| formula | symmetry | case | theory | remark | result | expt. |
|---|---|---|---|---|---|---|
| As$_3$I$_3$ScV | Pm | (001) in-plane biaxial strain of -1.2% | PBE+D3(BJ) | - | a-axis lattice constant 5.539 Å; b 3.687 Å; c-axis length 11.02 Å; mass per unit volume 5.327 g/cm3; mean nearest-neighbour (NN) spacing 2.626 Å; d$_{min}$(V–first shell) 2.583 Å | - |
| GeO$_8$Si$_2$Sn | Pmmm | [100]–[001] shear strain: +2.25% | DFT-PBE | - | m$_h$* (harmonic average over directions) 1.525 m_0; strain energy 1.631 meV atom⁻¹; shear stress component 2.403 GPa | - |
| MoSb$_2$ | Pnnm | lattice parameters set to CrSb$_2$ values | DFT-PBEsol | - | mean nearest-neighbour (NN) spacing 2.644 Å; Mo-site bond length averaged over the 6 nearest neighbours 2.649 Å | - |
| AlGa$_2$N$_3$ | Imm2 | - | HSE06@PBE | - | computed band gap E$_g$ 3.8 eV | AlGa2N3 (alloy, P63mc): band gap = 4.09 eV (film, photoluminescence peak) |
| Sn | Pm-3m | - | DFT-PBEsol | - | stiffness matrix element C44 4.11 GPa; ν$_{VRH}$ 0.376 | Sn (beta (white tin), I41/amd): Poisson's ratio = 0.33 |
| alpha-CNb$_2$ | Pnma | - | TPSS | - | DOS within ~0.4 eV of E$_F$ 0.426 states/eV per atom | - |
| N$_3$NbTi$_2$ | C2/m | - | DFT-PBEsol | - | E$_{form}$ -1.7 eV atom⁻¹ | - |
| Co$_6$Ge$_3$Si$_3$Zr | P-6m2 | - | SevenNet-l3i5 (machine-learned potential) | without LO-TO splitting | top zone-centre optical mode 425 cm⁻¹ | - |
| ordered Sn$_{0.5}$Si$_{0.5}$O$_2$ | Pc | (001)-plane biaxial strain: +4.5%, cell clamped out of plane | DFT-PBEsol | - | strain energy 5.725 meV atom⁻¹; mean biaxial stress (tension positive) 1.494 GPa | - |
| AlGaS$_3$ | Cm | - | MACE-MPA-0 (machine-learned potential) | - | frequency of the lowest Γ-point optical mode (negative values denote imaginary frequencies) 70.35 cm⁻¹ | - |
| STe$_2$V$_2$ | P3m1 | (0001) in-plane biaxial strain of -3.6% | DFT-HSE06 | - | largest single-site spin moment (m$_{max}$) 1.078 μ_B | - |
| ordered Sc$_{0.5}$In$_{0.5}$N | C2/m | - | DFT-HSE06 | - | computed smallest direct gap 2.604 eV | - |
| FeCoNi2 | Pmm2 | -2.4% biaxial strain in the (100) plane | MACE-MPA-0 (machine-learned potential) | - | strain energy 11.26 meV atom⁻¹; mean biaxial stress (tension positive) -7.208 GPa | - |
| TbFe2Al | P-3m1 | - | DFT-PBE | - | atomic volume 17 Å³/atom | - |
| wurtzite MgSe | P63mc | +1.8% shear strain between [0001] and [11-20] | DFT-PBEsol | - | frequency of the lowest Γ-point optical mode (negative values denote imaginary frequencies) 53.76 cm⁻¹; ⟨ε$_∞$⟩ 4.726; direction-averaged n(0) 2.174 | unstrained MgSe (phase not stated): refractive index = 2.48 (at 589 nm); unstrained MgSe (rock-salt, Fm-3m): electronic permittivity = 5.95 |
| Ga$_2$InN$_3$ | P6$_3$/mcm | - | rev-vdW-DF2 | doubtful | m$_h$* (harmonic average over directions) 4.164 m_0 | - |